Formula	Space group	observed	Theory	Static k value
Pb2TmSbO6	C2/c	-	r2SCANh	48.8
Zr<sub>2</sub>CdO<sub>5</sub>	Cmcm, no. 63	-	HSE06 hybrid DFT	13.9
α-caesium chloride	-	static permittivity 7.2 (infrared reflectivity oscillator fit)	PBE0	9.0
Sr<sub>3</sub>BaO<sub>4</sub>	Pm-3m, no. 221	-	PBE0	29.9
Nb<sub>6</sub>Mg<sub>3</sub>O<sub>11</sub>	P-3m1, no. 164	-	r2SCAN meta-GGA	12.9
AlBaBO<sub>4</sub>	R3, no. 146	-	HSE06 hybrid DFT	9.5
RbNa2CrO4	I-42m	-	r2SCAN+U, with HSE06's ε∞	6.7
Ba2CuGe2O7	P-421m	static permittivity 9.43 (polycrystal, 97% dense, Hakki-Coleman resonator)	r2SCAN+U, with HSE06's ε∞	9.5